DFT results

compound, space group, case, method, remark, result, measured
Nb2Ru5Co, "Pmmm, no. 47", -, r2SCAN, -, density of states within about 0.2 eV of the Fermi energy 1.047 states/eV per atom, -
CaLaIr4As4, "P4/mmm, no. 123", +3% biaxial strain parallel to (001), PBEsol, -, density of states within about 0.2 eV of the Fermi energy 0.612 states/eV per atom; strain-induced change in total energy 20.62 meV per atom; mean biaxial stress (tension positive) 5.853 GPa, -
V2CAs2, "R-3m, no. 166", +0.75% biaxial strain parallel to (0001), rev-vdW-DF2, "doubtful: the average over energy may be far from the value at the Fermi level itself, and can even change the other way", density of states within about 0.2 eV of the Fermi energy 0.704 states/eV per atom, -
TiNiGe, "P-62m, no. 189", -, r2SCAN, -, density of states within about 0.2 eV of the Fermi energy 0.602 states/eV per atom, -
L10 NiFe, P4/mmm, +1.5% uniaxial strain along [110], PBEsol, -, density of states within about 0.2 eV of the Fermi energy 0.647 states/eV per atom; average band velocity magnitude at EF 4.568 10⁵ m/s; spin polarization around the Fermi energy -30.34 %; maximum spin magnetic moment on a single atom 2.554 μB; strain-induced change in total energy 1.051 meV per atom; axial stress under uniaxial loading (tensile positive) 2.206 GPa, "unstrained NiFe (alloy, Fm-3m): ordered moment = 2.6 μB (for Fe, neutron diffuse scattering)"
Ti3PtSi4, "Pm, no. 6", "ε = +1.5% along [001], all other strain components zero", rSCAN, -, density of states within about 0.2 eV of the Fermi energy 0.561 states/eV per atom, -
La2Mo2C3, C2/m, -, AM05, -, density of states within about 0.2 eV of the Fermi energy 0.415 states/eV per atom, -
Pt2Pb5, "R-3m, no. 166", fixed Pt2Sn5 cell, HISS+SOC, -, density of states within about 0.2 eV of the Fermi energy 0.362 states/eV per atom, -
Ni7Zn3, C2/m, on the lattice of Ni7Cu3, PBEsol, -, density of states within about 0.2 eV of the Fermi energy 0.977 states/eV per atom; spin polarization around the Fermi energy -25.04 %; maximum spin magnetic moment on a single atom 0.251 μB, -
ordered MnSe0.5Te0.5, "P3m1, no. 156", -, LDA, not the ground state, density of states within about 0.2 eV of the Fermi energy 0.552 states/eV per atom; average band velocity magnitude at EF 1.458 10⁵ m/s; spin polarization around the Fermi energy -66.41 %; G_VRH 12.14 GPa; Young's modulus (Voigt–Reuss–Hill average) 33.53 GPa; c11 62.13 GPa, -
L10 TiRh, -, "(001) in-plane biaxial strain of +2%, no out-of-plane cell relaxation", HSE06, -, density of states within about 0.2 eV of the Fermi energy 0.780 states/eV per atom; average band velocity magnitude at EF 5.396 10⁵ m/s, -
TaFeIrNi, Pmmm, -, r2SCAN, -, density of states within about 0.2 eV of the Fermi energy 0.387 states/eV per atom; average band velocity magnitude at EF 4.041 10⁵ m/s; spin polarization around the Fermi energy -63.69 %; maximum spin magnetic moment on a single atom 2.356 μB; local orbital moment on the most magnetic species 0.084 μB, -
Co4Ga, "I4/m, no. 87", -2.4% biaxial strain parallel to (001), LDA, -, density of states within about 0.2 eV of the Fermi energy 1.379 states/eV per atom; spin polarization around the Fermi energy -53.62 %; maximum spin magnetic moment on a single atom 1.187 μB; MAE per atom (> 0 for easy axis) 0.095 meV per atom; magnetocrystalline anisotropy constant K (K > 0 for an easy axis) 1.483 MJ/m³; local orbital moment on the most magnetic species 0.057 μB, -
Nb3WCN2, "Imm2, no. 44", -, LDA, -, density of states within about 0.2 eV of the Fermi energy 0.366 states/eV per atom, -
IrNiP, "P4/nmm, no. 129", -, HSEsol, -, density of states within about 0.2 eV of the Fermi energy 0.058 states/eV per atom, -
Mo3NbCN2, "Imm2, no. 44", -, MS-B86bl, -, density of states within about 0.2 eV of the Fermi energy 0.470 states/eV per atom, -